Within PET-MAD-S 1.6 (machine-learned potential), HgPb3STe3 [R3m] is found to have a V/N of 31.3 Å³/atom.
Cd4SeTe3 [Pm] (-0.5% (001) biaxial strain) was studied in bond-order (force field), where its V/N equals 32.1 Å³/atom.
Na2Y2S2TeSe [Amm2] was studied in r²SCAN+D3(BJ), where its V/N equals 24.7 Å³/atom.
Within PBEsol+D3, Zn4SeSPo2 [I-4] (ε_[110] = +1%, uniaxial) is found to have a V/N of 25.3 Å³/atom.
Within HSE06, KIF2 [P63/mmc] is found to have a V/N of 26.7 Å³/atom.
As measured, FeNi3 (Pm-3m) has a volume of 11.14 Å³/atom (diffraction). L12 FeNi3 was studied in r2SCAN, where its V/N equals 10.8 Å³/atom.
Within PET-OMat-S (machine-learned potential), Al2GaScN4 [P3m1] (ε_[0001] = +0.5%, uniaxial) is found to have a V/N of 11.9 Å³/atom.
CuPtZr4 [I422] was studied in MS-PBEl, where its V/N equals 19.5 Å³/atom.
SnCuNiPd [I-4m2] was studied in SevenNet-0 (machine-learned potential), where its V/N equals 14.6 Å³/atom.
Y2LaNC2 [P-3m1] was studied in PBEsol, where its V/N equals 16.5 Å³/atom.
TlZr2 [I4/mmm] was studied in MACE-MPA-0 (machine-learned potential), where its V/N equals 23.1 Å³/atom.
Within PBEsol, Mg2ZnSTe2 [Imm2] is found to have a V/N of 27.8 Å³/atom.